First-principles data

## barium cadmium phosphide (BaCd$_{2}$P$_{2}$) in No. 164, biaxially strained by +1% in the (11-20) plane, cell otherwise fixed
DFT (PBE) results
remark: without LO-TO splitting
highest phonon wavenumber at q = 0 (without LO–TO splitting): 238 cm⁻¹
measured: unstrained BaCd2P2 (P-3m1): highest zone-centre phonon 262 cm⁻¹ (powder, Raman)

## antifluorite sodium oxide
DFT (PBEsol) results
remark: without LO-TO splitting
highest phonon wavenumber at q = 0 (without LO–TO splitting): 281 cm⁻¹

## Ga$_{2}$CS in No. 160
PET-MAD-S 1.6 (machine-learned potential) results
remark: without LO-TO splitting
highest phonon wavenumber at q = 0 (without LO–TO splitting): 646 cm⁻¹

## Sc2InN3 in Immm, +1.2% biaxial strain in the (001) plane
DFT (PBEsol) results
remark: without LO-TO splitting
highest phonon wavenumber at q = 0 (without LO–TO splitting): 541 cm⁻¹

## CdI2-type hafnium diselenide, -1% (0001) biaxial strain
CHGNet 0.3.0+D3(BJ) (machine-learned potential) results
remark: without LO-TO splitting
highest phonon wavenumber at q = 0 (without LO–TO splitting): 210 cm⁻¹

## copper magnesium cadmium antimonide (Cu$_{3}$Mg$_{2}$CdSb$_{4}$) in No. 111
RPBE results
remark: without LO-TO splitting
highest phonon wavenumber at q = 0 (without LO–TO splitting): 226 cm⁻¹

## TiNbVSi6 in P2
SevenNet-l3i5 (machine-learned potential) results
remark: without LO-TO splitting
highest phonon wavenumber at q = 0 (without LO–TO splitting): 398 cm⁻¹

## antifluorite magnesium plumbide
EAM (force field) results
remark: without LO-TO splitting
highest phonon wavenumber at q = 0 (without LO–TO splitting): 158 cm⁻¹

## gallium telluride (GaTe), 2D sheet, biaxial in-plane strain ε = +1.5%
PBE+D3(BJ) results
remark: without LO-TO splitting
highest phonon wavenumber at q = 0 (without LO–TO splitting): 277 cm⁻¹

## Ge$_{5}$Sn$_{7}$ in No. 25
PET-OMAD-S (machine-learned potential) results
remark: without LO-TO splitting
highest phonon wavenumber at q = 0 (without LO–TO splitting): 228 cm⁻¹

## ruthenium nickel nitride (RuNi$_{3}$N) in No. 12
PET-OMat-S (machine-learned potential) results
remark: without LO-TO splitting
highest phonon wavenumber at q = 0 (without LO–TO splitting): 654 cm⁻¹

## indium aluminum gallium phosphide (In$_{3}$AlGa$_{2}$P$_{6}$) in No. 157
DFT (PBEsol) results
remark: without LO-TO splitting
highest phonon wavenumber at q = 0 (without LO–TO splitting): 409 cm⁻¹

## B2 ruthenium aluminide, +1.5% (001) biaxial strain
DFT (PBEsol) results
remark: without LO-TO splitting
highest phonon wavenumber at q = 0 (without LO–TO splitting): 314 cm⁻¹

## gold gallium antimonide (Au$_{6}$GaSb) in No. 25
PET-OMAD-S (machine-learned potential) results
remark: doubtful: it relaxed to a cell whose proportions differ from the given one's by over 8%; without LO-TO splitting
highest phonon wavenumber at q = 0 (without LO–TO splitting): 147 cm⁻¹

## magnesium lead nitride (MgPbN$_{2}$) in No. 156, at 12 gigapascals
SCAN results
remark: without LO-TO splitting
highest phonon wavenumber at q = 0 (without LO–TO splitting): 629 cm⁻¹

## BiAgO2 in P63/mmc
DFT (PBE) results
remark: without LO-TO splitting
highest phonon wavenumber at q = 0 (without LO–TO splitting): 569 cm⁻¹

## Ti-Ta compound TiTa in No. 65, -2.4% [100] uniaxial strain, lateral dimensions fixed
EAM (force field) results
remark: without LO-TO splitting
highest phonon wavenumber at q = 0 (without LO–TO splitting): 255 cm⁻¹

## indium arsenide (InAs), +1.5% (110) biaxial strain
GFN1-xTB (tight binding) results
remark: without LO-TO splitting
highest phonon wavenumber at q = 0 (without LO–TO splitting): 223 cm⁻¹
measured: unstrained InAs (F-43m): highest zone-centre phonon 214.8 cm⁻¹

## CuPt-ordered GaAlAs$_{2}$
PBE+D3(BJ) results
remark: without LO-TO splitting
highest phonon wavenumber at q = 0 (without LO–TO splitting): 364 cm⁻¹

## ReSSe in No. 164
PBE+D3(BJ) results
remark: without LO-TO splitting
highest phonon wavenumber at q = 0 (without LO–TO splitting): 378 cm⁻¹

## bismuth ruthenium iron oxide (Bi$_{2}$RuFeO$_{6}$) in No. 146
PET-OMat-S (machine-learned potential) results
remark: without LO-TO splitting
highest phonon wavenumber at q = 0 (without LO–TO splitting): 605 cm⁻¹

## hafnium zirconium nitride (HfZrN$_{2}$) in No. 123, +2% (001) biaxial strain
SevenNet-l3i5 (machine-learned potential) results
remark: without LO-TO splitting
highest phonon wavenumber at q = 0 (without LO–TO splitting): 465 cm⁻¹

## InGaSeTe in No. 164, +2% (0001) biaxial strain
PBE+D3(BJ) results
remark: without LO-TO splitting
highest phonon wavenumber at q = 0 (without LO–TO splitting): 239 cm⁻¹

## Ga$_{4}$Al$_{3}$P$_{3}$As$_{4}$ in No. 160
PET-MAD-S 1.6 (machine-learned potential) results
remark: without LO-TO splitting
highest phonon wavenumber at q = 0 (without LO–TO splitting): 443 cm⁻¹

## ZrS2, sheet, +0.75% uniaxial strain along a shortest lattice vector
GFN1-xTB (tight binding) results
remark: without LO-TO splitting
highest phonon wavenumber at q = 0 (without LO–TO splitting): 281 cm⁻¹

## HfSi$_{4}$C$_{5}$ in No. 156
PET-OMat-S (machine-learned potential) results
remark: without LO-TO splitting
highest phonon wavenumber at q = 0 (without LO–TO splitting): 875 cm⁻¹

## Sn$_{4}$S$_{7}$Se in No. 160
MACE-MPA-0+D3(BJ) (machine-learned potential) results
remark: without LO-TO splitting
highest phonon wavenumber at q = 0 (without LO–TO splitting): 326 cm⁻¹

## BiSbSeTe$_{2}$ in No. 44
MACE-MPA-0 (machine-learned potential) results
remark: without LO-TO splitting
highest phonon wavenumber at q = 0 (without LO–TO splitting): 129 cm⁻¹

## h-ScN in P63/mmc
DFT (PBE) results
remark: without LO-TO splitting
highest phonon wavenumber at q = 0 (without LO–TO splitting): 496 cm⁻¹
measured: ScN (Fm-3m): highest zone-centre phonon 340.7 cm⁻¹ (film, spectroscopic ellipsometry)

## Ni-Cu compound NiCu$_{3}$ in No. 225
PET-OMat-S (machine-learned potential) results
remark: without LO-TO splitting
highest phonon wavenumber at q = 0 (without LO–TO splitting): 250 cm⁻¹

## zirconium titanium nitride (ZrTiN$_{2}$) in No. 187, -0.75% (0001) biaxial strain
DFT (PBEsol) results
remark: without LO-TO splitting
highest phonon wavenumber at q = 0 (without LO–TO splitting): 683 cm⁻¹

## rocksalt magnesium sulfide in No. 225, biaxially strained by +2% in the (001) plane, cell otherwise fixed
DFT-LDA results
remark: without LO-TO splitting
highest phonon wavenumber at q = 0 (without LO–TO splitting): 259 cm⁻¹
measured: unstrained MgS (Fm-3m): highest zone-centre phonon 240 cm⁻¹ (infrared spectroscopy)